Computed values

compound  space group  case  experimental value  method  remark  result
rhombohedral Cd1 Pb1 Te2  #166  neutral Te(Cd) defect, relative to the pure elements, supercell of 28 atoms  -  MACE-MPA-0 (machine-learned potential)  -  formation energy 1.06 eV
hexagonal S2 Se2 Ta1 W1  #187  neutral V(W) defect, cell size N_atoms = 24  -  PBE+D3(BJ)  -  DOS near EF (about ±0.4 eV) 0.694 states/eV per atom
orthorhombic Hg2 K1  #74  (110)-oriented surface, 4.3 Å thin film  -  r²SCAN  -  E_vac − EF 2.67 eV
α-antimony telluride  -  neutral V(Sb) defect, 35-atom cell, Sb-rich growth conditions  -  rev-vdW-DF2  doubtful  formation energy 1.39 eV
hexagonal Mo1 S4 Ti1  #187  P(S) defect (next to 3 Mo), sublattice concentration 1/16  -  LDA  -  substitution energy E_sub 1.80 eV
ordered Sc2Se0.5Te2S0.5  -  2D form  -  MACE-MPA-0 (machine-learned potential)  doubtful: the cell and its end members may not have kept one structure  mixing energy relative to isostructural Sc4SeTe5 and Sc4SeS5 sheets 14.21 meV/atom
monoclinic Cl1 Hf2 P1 S2  #6  2D form, 2-layer  -  PBE+D3(BJ)  doubtful  ionization energy 5.39 eV
monoclinic In1 N6 Sc5  #12  (100)-oriented surface, 20.5 Å thin film  -  GGA-PBE  -  electron affinity χ 3.56 eV
tetragonal ordered NaTa0.5Nb0.5O3  #123  -  -  MACE-MPA-0 (machine-learned potential)  -  volume 12.8 Å³ per atom
orthorhombic Bi1 Li1 Se1 Te1  #31  (100)-oriented surface, 8.9 Å thin film  -  LDA  doubtful: it includes the strain energy of another functional's geometry  E_surf 0.33 J/m^2
MoPt  Pmma  (001) surface, 19.7 Å film  -  r²SCAN+rVV10  -  E_vac − EF 5.27 eV
rhombohedral bismuth telluride (Bi2Te3)  #166  -  volume = 33.95 Å³/atom (diffraction)  PET-OMAD-S+D3(BJ) (machine-learned potential)  -  volume 31.5 Å³ per atom
zinc-blende gallium arsenide  -  (110)-oriented surface, 12.2 Å thin film  bulk GaAs (zincblende, F-43m): band gap = 1.42 eV (298 K)  revPBE+D3  -  calculated band gap Eg 1.05 eV
orthorhombic Ag2 Sr1  #74  (110)-oriented surface, 8.2 Å thin film  -  GGA-PBE  -  avg. NN distance rNN 2.960 angstrom; geometric slab thickness excluding atomic radii 7.426 angstrom; shortest interatomic distance 2.790 angstrom
FeB-type zirconium monogermanide  -  (100)-oriented surface, 14.2 Å thin film  -  GGA-PBE  -  E_vac − EF 2.78 eV
KNaTaNbO6  F-43m  -  -  GGA-PBE  -  D_calc 5.593 g/cm3; avg. NN distance rNN 2.166 angstrom; mean nearest-neighbour (NN) distance of potassium for a coordination number of 12 2.830 angstrom; mean nearest-neighbour (NN) distance of sodium for a coordination number of 12 2.830 angstrom
monoclinic Au1 I4 Li1  #14  2D form, 1-layer slab  -  HSE06@PBE  -  ionization energy 6.66 eV
TiVSi4  P21/m  (010) surface, 7.1 Å film  -  LDA (VWN)  doubtful: it includes the strain energy of another functional's geometry  E_surf 1.86 J/m^2
SrCuSb  P63/mmc  -  -  GGA-PBE  -  DOS near EF (about ±0.4 eV) 0.125 states/eV per atom
tetragonal Ca1 O6 Pb2 W1  #87  -  -  r²SCAN  -  harmonic mean of the directional hole effective masses 0.772 m_e
orthorhombic B3 Ca2 Li1 Mg2 N6  #69  -  -  GGA-PBEsol  -  CBM effective mass 0.38 m_e
InN  F-43m  (110) surface, 7.1 Å film  InN (P63mc): electron affinity = 5.8 eV  HSE  -  electron affinity χ 4.53 eV
hexagonal Mo3 Se3 Tl1  #176  (0001)-oriented surface, 6.7 Å thin film  -  GGA-PBEsol  -  E_surf 1.02 J/m^2
Th2S3-type titanium(III) oxide  -  (100)-oriented surface, 3.9 Å thin film  -  GGA-PBEsol  -  electron affinity χ 4.09 eV